First-principles data

Compound & Symmetry & Case & Method & Result & measured \\
\hline
La4Y2Cu3P3O6 & Cmc21 & - & r2SCAN meta-GGA & magnetization M 0.0 Bohr magnetons per atom & - \\
WIr2 & Pnma & - & r2SCAN meta-GGA & mass per unit volume 21.52 g/cm3; E_compound − E_competing phases -22 meV atom⁻¹; atomisation energy per atom 7.76 eV/atom; electronic DOS g(EF) 0.24 per eV per atom & - \\
Ti3WO9 & C2 & - & r2SCAN+U & V/N 11 Å3/atom & - \\
ZrTi4MoO13 & C2/m & - & r2SCAN+rVV10 & formation energy from the elements -3.1 eV/atom & - \\
Sc4BiSb3 & Pm-3m & - & r2SCAN meta-GGA & magnetization M 0.0 Bohr magnetons per atom & - \\
RbSc19Zr4O4 & P-6m2, No. 187 & - & r2SCAN meta-GGA & G 46 GPa; Young's modulus 115 GPa & - \\
RbGe2SiP3 & Pmc21, No. 26 & - & the study of doping limits (r2SCAN, against HSE06's band edges) & p-type pinning energy relative to the VBM 1.08 eV; upper limit of the Fermi level under n-type doping, measured down from the CBM 1.09 eV; minimum of the electron and hole doping limits 1.08 eV & - \\
NiSeS & Imma, No. 74 & - & r2SCAN meta-GGA & V/N 19 Å3/atom & - \\
InSb31O48 & P1, No. 1 & - & r2SCANh & formation energy from the elements -1.4 eV/atom & - \\
Na2ScHf2As3S2 & I4/mmm, No. 139 & - & r2SCAN meta-GGA & computed E_gap 0.0 eV & - \\
ordered Mg2.8125Cd0.1875N2 & R3, No. 146 & - & r2SCANh & magnetization M 0.0 Bohr magnetons per atom & - \\
Co2Zn2N & P4/mmm, No. 123 & - & r2SCAN meta-GGA & G 62 GPa; Young's modulus 165 GPa & - \\
LaNiO3 & R-3c, No. 167 & - & r2SCAN meta-GGA & incompressibility 186 GPa & bulk modulus = 188 GPa (powder, room-temperature measurement) \\
Sc2Te3 & R-3 & (11-23) surface & the study of adsorption in HSE06 (starting from r2SCAN's structures) & ΔE_ads(CO) at the HSE06 level -0.61 eV & - \\
HgZn6O7 & C2, No. 5 & (103) facet & r2SCAN+rVV10 & semilocal EA 5.17 eV; ionisation potential from a semi-local functional 6.18 eV & - \\
SnPBr & P41 & - & r2SCAN+rVV10 & magnetization M 0.0 Bohr magnetons per atom & - \\
CsIn2Al2Sb3Te2 & P-4m2, No. 115 & - & r2SCAN+rVV10 & mass per unit volume 5.02 g/cm3; E_compound − E_competing phases 38 meV atom⁻¹; atomisation energy per atom 3.19 eV/atom & - \\
YAcO3 & Pnma & - & HSE06 hybrid DFT & computed E_gap 5.9 eV & - \\
Ca4Fe5Ni6 & P-62m, No. 189 & - & r2SCAN meta-GGA & largest local moment 2.98 μB; Js 0.78 T; absolute spin polarisation at the Fermi level 46 %; energy by which FM order is favored over the best competing order 21.7 meV per magnetic atom & - \\
Zn11SnTe8Se4 & P1, No. 1 & - & r2SCAN+rVV10 & mass per unit volume 5.62 g/cm3; E_compound − E_competing phases 55 meV atom⁻¹; atomisation energy per atom 2.76 eV/atom & - \\
Pd20In4B3 & P-3m1, No. 164 & - & r2SCAN meta-GGA & G 49 GPa; Young's modulus 134 GPa & - \\
ScHf8TiN12 & P-1, No. 2 & - & r2SCAN meta-GGA & V/N 12 Å3/atom & - \\
WMoC & P31m, No. 157 & - & r2SCAN meta-GGA & magnetization M 0.0 Bohr magnetons per atom & - \\
Mg3Hg4Cd8SnS16 & Pm, No. 6 & - & DD-RSH-CAM with spin-orbit coupling & computed E_gap 1.3 eV & - \\
Ba7Sb2Te4 & P1, No. 1 & - & r2SCAN+rVV10 & V/N 43 Å3/atom & - \\
CrFe3Co4 & R-3m & - & r2SCAN meta-GGA & V/N 12 Å3/atom & - \\
WRe5Ga6Si6 & Cmm2 & - & r2SCAN meta-GGA & G 154 GPa; Young's modulus 374 GPa & - \\
Mn4MoN5 & I4/m & - & r2SCAN meta-GGA & incompressibility 220 GPa & - \\
Ba2PdHfO5 & P4/mmm, No. 123 & - & HSE06 hybrid DFT & formation energy from the elements -2.7 eV/atom & - \\
MnCu4O2 & R-3, No. 148 & - & r2SCAN meta-GGA & V/N 11 Å3/atom & - \\
Ti3Al7 & C2/m & (001) surface & the study of adsorption in HSE06+D4 (starting from r2SCAN's structures) & H* adsorption energy ΔE_ads (hybrid DFT, HSE06+D4) -0.39 eV; N* adsorption energy ΔE_ads (hybrid DFT, HSE06+D4) -1.39 eV; ΔE_H* − ΔE_N* at the HSE06-D4 level 1.00 eV & - \\
Cd3GeTe4 & P-43m, No. 215 & - & r2SCAN meta-GGA & G 4 GPa; Young's modulus 11 GPa & - \\